Simulation summary

Cr4Fe (C2/m, #12)
functional: r2SCAN
remark: doubtful
Hill shear modulus: 118.6 GPa
Young's modulus (Voigt–Reuss–Hill average): 306.2 GPa
isotropic Poisson ratio (VRH): 0.291
polycrystalline longitudinal sound velocity: 7.224 km/s
polycrystalline transverse sound velocity: 3.923 km/s
Debye temperature from elastic wave velocities: 579.5 K

Ag8Sb (I4/mmm, #139)
functional: MACE-MPA-0 (machine-learned potential)
Hill shear modulus: 20.05 GPa
Young's modulus (Voigt–Reuss–Hill average): 55.16 GPa
elastic stiffness constant C11: 108.5 GPa
elastic stiffness constant C12: 47.76 GPa
elastic stiffness constant C13: 66.06 GPa
elastic stiffness constant C33: 88.36 GPa

Cd3In2MnRh6 (Cmmm, #65)
functional: PET-OMat-S (machine-learned potential)
Hill shear modulus: 54.82 GPa
Young's modulus (Voigt–Reuss–Hill average): 145.2 GPa
frequency of the highest optical mode at Γ in the computed cell: 210.7 cm⁻¹
E_mix (ref. MnRh6In5 and MnRh6Cd5, both Cmmm): -5.551 meV per atom
isotropic Poisson ratio (VRH): 0.324
polycrystalline longitudinal sound velocity: 4.490 km/s

CaCl2Cs2I2 (I4/mmm, #139)
functional: PET-OMat-S (machine-learned potential)
Hill shear modulus: 6.32 GPa
Young's modulus (Voigt–Reuss–Hill average): 16.31 GPa
elastic stiffness constant C11: 31.42 GPa
elastic stiffness constant C12: 10.37 GPa
elastic stiffness constant C13: 4.70 GPa
elastic stiffness constant C33: 19.35 GPa

Au3GeSb (P-1, #2)
functional: MACE-MPA-0 (machine-learned potential)
remark: doubtful
Hill shear modulus: 10.06 GPa
Young's modulus (Voigt–Reuss–Hill average): 28.80 GPa
isotropic Poisson ratio (VRH): 0.431
polycrystalline longitudinal sound velocity: 2.670 km/s
polycrystalline transverse sound velocity: 0.927 km/s
Debye temperature from elastic wave velocities: 111.5 K

NiSc6Zn5 (Cmmm, #65)
functional: PET-OMat-S (machine-learned potential)
Hill shear modulus: 40.28 GPa
Young's modulus (Voigt–Reuss–Hill average): 103.0 GPa
isotropic Poisson ratio (VRH): 0.279
polycrystalline longitudinal sound velocity: 5.143 km/s
polycrystalline transverse sound velocity: 2.849 km/s
Debye temperature from elastic wave velocities: 358.7 K

PdPt3Te8 (R-3)
functional: LDA
remark: doubtful: differences from other cells or methods may come from unequal k-meshes, smearings or other settings
Hill shear modulus: 34.65 GPa
Young's modulus (Voigt–Reuss–Hill average): 94.03 GPa
elastic stiffness constant C11: 154.0 GPa
elastic stiffness constant C12: 87.91 GPa
elastic stiffness constant C13: 85.65 GPa
elastic stiffness constant C33: 157.7 GPa

BaSb2Th (R-3m, #166)
functional: PBEsol
Hill shear modulus: 26.66 GPa
Young's modulus (Voigt–Reuss–Hill average): 67.65 GPa
elastic stiffness constant C11: 82.95 GPa
elastic stiffness constant C12: 24.22 GPa
elastic stiffness constant C13: 37.66 GPa
elastic stiffness constant C33: 74.27 GPa

BiGaO4 (Cmmm, #65)
functional: r2SCAN
Hill shear modulus: 82.57 GPa
Young's modulus (Voigt–Reuss–Hill average): 215.1 GPa
isotropic Poisson ratio (VRH): 0.302
polycrystalline longitudinal sound velocity: 6.029 km/s
polycrystalline transverse sound velocity: 3.208 km/s
Debye temperature from elastic wave velocities: 468.5 K

NbTaW7 (Fmm2, #42)
functional: MACE-MPA-0 (machine-learned potential)
Hill shear modulus: 133.2 GPa
Young's modulus (Voigt–Reuss–Hill average): 353.5 GPa
frequency of the highest optical mode at Γ in the computed cell: 241.4 cm⁻¹
E_mix (ref. NbW8 and NbTa8, both I4/mmm): -32.90 meV per atom
isotropic Poisson ratio (VRH): 0.327
polycrystalline longitudinal sound velocity: 5.447 km/s

IrMn4Pt3Sn4 (P-43m, #215)
functional: PET-OMat-S (machine-learned potential)
Hill shear modulus: 23.82 GPa
Young's modulus (Voigt–Reuss–Hill average): 66.60 GPa
frequency of the highest optical mode at Γ in the computed cell: 189.6 cm⁻¹
E_mix (ref. MnPtSn and MnIrSn, both F-43m): 3.846 meV per atom
isotropic Poisson ratio (VRH): 0.398
polycrystalline longitudinal sound velocity: 3.703 km/s

InAlPSb (P3m1)
functional: PBEsol
Hill shear modulus: 28.46 GPa
Young's modulus (Voigt–Reuss–Hill average): 73.49 GPa
elastic stiffness constant C11: 100.2 GPa
elastic stiffness constant C12: 42.15 GPa
elastic stiffness constant C13: 30.53 GPa
elastic stiffness constant C33: 121.6 GPa

Au5Cu2 (C2/c)
functional: EAM (force field)
Hill shear modulus: 27.04 GPa
Young's modulus (Voigt–Reuss–Hill average): 77.64 GPa
isotropic Poisson ratio (VRH): 0.435
polycrystalline longitudinal sound velocity: 3.673 km/s
polycrystalline transverse sound velocity: 1.242 km/s
Debye temperature from elastic wave velocities: 170.3 K

α-AgGaO2 (R-3m)
functional: SevenNet-0 (machine-learned potential)
Hill shear modulus: 39.29 GPa
Young's modulus (Voigt–Reuss–Hill average): 106.9 GPa
elastic stiffness constant C11: 196.9 GPa
elastic stiffness constant C12: 80.20 GPa
elastic stiffness constant C13: 69.76 GPa
elastic stiffness constant C33: 342.2 GPa

Ba2NiO6U (Fm-3m, #225)
functional: r2SCAN
Hill shear modulus: 58.58 GPa
Young's modulus (Voigt–Reuss–Hill average): 152.2 GPa
elastic stiffness constant C11: 196.3 GPa
elastic stiffness constant C12: 90.94 GPa
elastic stiffness constant C44: 62.89 GPa
largest single-site spin moment (m_max): 1.621 Bohr magnetons

Ag2Cu4Ni (Cm, #8)
functional: MACE-MPA-0 (machine-learned potential)
Hill shear modulus: 36.91 GPa
Young's modulus (Voigt–Reuss–Hill average): 100.5 GPa
isotropic Poisson ratio (VRH): 0.362
polycrystalline longitudinal sound velocity: 4.303 km/s
polycrystalline transverse sound velocity: 2.001 km/s
Debye temperature from elastic wave velocities: 281.0 K

CrF6MgRb (P312, #149)
functional: SevenNet-0 (machine-learned potential)
Hill shear modulus: 13.97 GPa
Young's modulus (Voigt–Reuss–Hill average): 36.44 GPa
elastic stiffness constant C11: 69.04 GPa
elastic stiffness constant C12: 32.73 GPa
elastic stiffness constant C13: 16.82 GPa
elastic stiffness constant C33: 33.75 GPa

B3Hf5N2Zr (P1, #1)
functional: PET-OMat-S (machine-learned potential)
Hill shear modulus: 112.0 GPa
Young's modulus (Voigt–Reuss–Hill average): 276.9 GPa
frequency of the highest optical mode at Γ in the computed cell: 648.8 cm⁻¹
E_mix (ref. Zr6B3N2 and Hf6B3N2, both C2/m): 1.057 meV per atom
isotropic Poisson ratio (VRH): 0.237
polycrystalline longitudinal sound velocity: 5.435 km/s

BCo2 (I4/mmm, #139)
functional: r2SCAN
remark: doubtful: the cells may be in different spin or electronic states, so their differences needn't come from the stated change
Hill shear modulus: 55.80 GPa
Young's modulus (Voigt–Reuss–Hill average): 155.5 GPa

As2Ir2SeTe (P2_1, #4)
functional: MACE-MPA-0 (machine-learned potential)
Hill shear modulus: 83.67 GPa
Young's modulus (Voigt–Reuss–Hill average): 210.7 GPa
frequency of the highest optical mode at Γ in the computed cell: 247.9 cm⁻¹
E_mix (ref. IrAsTe and IrAsSe, both P213): 17.84 meV per atom
isotropic Poisson ratio (VRH): 0.259
polycrystalline longitudinal sound velocity: 4.915 km/s

CoGe2 (Fm-3m, #225)
functional: PET-OMat-S (machine-learned potential)
Hill shear modulus: 44.78 GPa
Young's modulus (Voigt–Reuss–Hill average): 120.5 GPa
elastic stiffness constant C11: 190.0 GPa
elastic stiffness constant C12: 99.50 GPa
elastic stiffness constant C44: 44.47 GPa
isotropic Poisson ratio (VRH): 0.345

O7Sb2Sr2 (Cmc2_1, #36)
functional: SevenNet-l3i5 (machine-learned potential)
Hill shear modulus: 60.51 GPa
Young's modulus (Voigt–Reuss–Hill average): 152.6 GPa
frequency of the highest optical mode at Γ in the computed cell: 727.0 cm⁻¹
isotropic Poisson ratio (VRH): 0.261
polycrystalline longitudinal sound velocity: 5.824 km/s
polycrystalline transverse sound velocity: 3.312 km/s

Ga3In5Se8 (Pm, #6)
functional: PET-OMat-S+D3(BJ) (machine-learned potential)
Hill shear modulus: 15.64 GPa
Young's modulus (Voigt–Reuss–Hill average): 39.76 GPa
isotropic Poisson ratio (VRH): 0.271

Ca2InLaSe4 (P2/m, #10)
functional: MACE-MPA-0+D3(BJ) (machine-learned potential)
Hill shear modulus: 23.02 GPa
Young's modulus (Voigt–Reuss–Hill average): 58.01 GPa
isotropic Poisson ratio (VRH): 0.260
polycrystalline longitudinal sound velocity: 3.812 km/s
polycrystalline transverse sound velocity: 2.171 km/s
Debye temperature from elastic wave velocities: 237.7 K

Al4As4KO2Rb3 (P1, #1)
functional: SevenNet-0+D3(BJ) (machine-learned potential)
Hill shear modulus: 12.51 GPa
Young's modulus (Voigt–Reuss–Hill average): 32.03 GPa
frequency of the highest optical mode at Γ in the computed cell: 654.3 cm⁻¹
E_mix (ref. Rb2Al2As2O and K2Al2As2O, both C2/m): 1.082 meV per atom
isotropic Poisson ratio (VRH): 0.280
polycrystalline longitudinal sound velocity: 3.344 km/s

Ge2Sc7Te2 (Imm2, #44)
functional: PET-OMat-S (machine-learned potential)
Hill shear modulus: 37.28 GPa
Young's modulus (Voigt–Reuss–Hill average): 95.26 GPa
isotropic Poisson ratio (VRH): 0.277
polycrystalline longitudinal sound velocity: 5.035 km/s
polycrystalline transverse sound velocity: 2.794 km/s
Debye temperature from elastic wave velocities: 327.7 K

AgLi3Sc4Se8 (I-4, #82)
functional: PET-OMat-S (machine-learned potential)
Hill shear modulus: 25.29 GPa
Young's modulus (Voigt–Reuss–Hill average): 65.71 GPa
frequency of the highest optical mode at Γ in the computed cell: 378.9 cm⁻¹
E_mix (ref. ScAgSe2 and ScLiSe2, both P-421m): -0.421 meV per atom
isotropic Poisson ratio (VRH): 0.299
polycrystalline longitudinal sound velocity: 4.405 km/s

Ag4As2BaSb2Sr3 (Cm, #8)
functional: MACE-MPA-0 (machine-learned potential)
Hill shear modulus: 25.31 GPa
Young's modulus (Voigt–Reuss–Hill average): 63.17 GPa
frequency of the highest optical mode at Γ in the computed cell: 168.2 cm⁻¹
E_mix (ref. Ba2Ag2AsSb and Sr2Ag2AsSb, both P-6m2): 3.144 meV per atom
isotropic Poisson ratio (VRH): 0.248
polycrystalline longitudinal sound velocity: 3.518 km/s

Al3Ba2Cu6Eu (C2/m, #12)
functional: PET-OMat-S (machine-learned potential)
Hill shear modulus: 21.55 GPa
Young's modulus (Voigt–Reuss–Hill average): 56.47 GPa
frequency of the highest optical mode at Γ in the computed cell: 303.6 cm⁻¹
E_mix (ref. BaCu2Al and EuCu2Al, both R-3m): 14.69 meV per atom
isotropic Poisson ratio (VRH): 0.310
polycrystalline longitudinal sound velocity: 3.752 km/s

gupeiite (Fe3Si)
functional: SevenNet-0 (machine-learned potential)
Hill shear modulus: 53.73 GPa
Young's modulus (Voigt–Reuss–Hill average): 147.8 GPa
elastic stiffness constant C11: 306.0 GPa
elastic stiffness constant C12: 102.0 GPa
elastic stiffness constant C13: 184.3 GPa
elastic stiffness constant C33: 225.6 GPa
experiment: shear modulus = 88 GPa (experimental value quoted from Rausch and Kayser), Young's modulus = 203.07 GPa, C11 = 234.09 GPa (DO3), C12 = 156 GPa (single crystal, 293 K, ultrasonic)

AuK5P2 (R-3m, #166)
functional: PBEsol
Hill shear modulus: 9.08 GPa
Young's modulus (Voigt–Reuss–Hill average): 23.94 GPa
elastic stiffness constant C11: 38.39 GPa
elastic stiffness constant C12: 18.99 GPa
elastic stiffness constant C13: 6.57 GPa

IrLu4O12Sc2 (P1, #1)
functional: HSE06
Hill shear modulus: 73.01 GPa
Young's modulus (Voigt–Reuss–Hill average): 190.4 GPa
largest single-site spin moment (m_max): 1.462 Bohr magnetons
E_mix (ref. Sc6IrO12 and Lu6IrO12, both R-3): 5.552 meV per atom
isotropic Poisson ratio (VRH): 0.304
polycrystalline longitudinal sound velocity: 5.583 km/s